Computed values

MgSnO2 (P-6m2) by MACE-MPA-0 (machine-learned potential) => volume 15.5 Å³ per atom
monoclinic Sn3CdO4 (C2/m, #12) by rev-vdW-DF2 (remark: doubtful) => hole mass (harmonic mean over directions) 0.853 m_e
La3NbO7 (Cmmm) by SevenNet-0 (machine-learned potential) => shear modulus (Hill average) 62.26 GPa, Young's modulus (Hill average) 161.7 GPa, Poisson's ratio (Hill average) 0.298, longitudinal speed of sound in a polycrystal 6.017 km/s, transverse speed of sound in a polycrystal 3.225 km/s, elastic Debye temperature 428.4 K; vs experiment: La3NbO7 (Pnma): Poisson's ratio 0.267 (polycrystal, 97.3% dense, ultrasonic pulse-echo)
tetragonal HfZr3O8 (I-42m, #121) by r2SCAN (remark: doubtful: it includes the strain energy of another functional's geometry) => formation energy -3.80 eV per atom